Calculations on a (111)-oriented surface of As2 Cr1 Cu1 S6 (#5) with r2SCAN+rVV10 (remark: may be polar) yield a surface energy of 0.23 J/m².
Calculations on a (100)-oriented surface of potassium palladium fluoride K2PdF5 (#123) with r2SCAN+rVV10 (remark: about 2.5 eV more on a face of like energy) yield a semilocal electron affinity of 2.70 eV and a semilocal ionisation energy of 3.82 eV.
As measured, ZnF2 (P42/mnm) has a volume of 11.56 Å³/atom (diffraction). Calculations on α-PbO2-type zinc(II) fluoride with r2SCAN+rVV10 yield a volume of 11.2 Å³ per atom.
In the lab, MgWO4 (P2/c) shows a band gap of 4.06 eV (wolframite, direct, optical absorption). With an optimally tuned hybrid with spin-orbit coupling, we obtain for monoclinic magnesium wolframate a calculated band gap of 5.53 eV.
Calculations on NiFeV4O12 (P-1) with DFT-r2SCAN (remark: the magnetic order is undecided) yield a net moment of 0.33 μB per atom.
With DFT-r2SCAN, we obtain for the praseodymium nickel germanide PrNi2Ge2 (#139) an energy of formation of -0.70 eV per atom.
Calculations on the Rh-Al compound Rh7Al (#225) with DFT-r2SCAN yield an energy of formation of -0.28 eV per atom.
Calculations on a (20-1)-oriented surface of calcium aluminum germanide Ca2Al3Ge (#8) with DFT-r2SCAN yield a surface energy of 0.65 J/m².
Calculations on the barium yttrium zinc oxide Ba5Y8Zn4O21 (#87) with r2SCAN+rVV10 yield a net moment of 0.00 μB per atom.
Calculations on Mn on Si's site in KSi2P3 (C2/c) with r2SCAN, against HSE06's band edges yield a defect's donor level, below the conduction-band bottom of 1.31 eV, a defect's acceptor level, above the valence-band top of 1.20 eV and a defect's deepest level, from the nearer band edge of 0.48 eV.
Calculations on Sb2Te2S (R-3m) with DFT-HSE06 yield a calculated least direct gap of 0.50 eV.
With a search for hops corrected in HSE06 (with a learned potential, which alone relaxed some or all structures), we obtain for O5 Si2 Sr1 (#64) (ion: Cu, by: interstitial, directions: 1) a migration barrier for interstitial Cu along the easiest path, by HSE06 of 0.082 eV.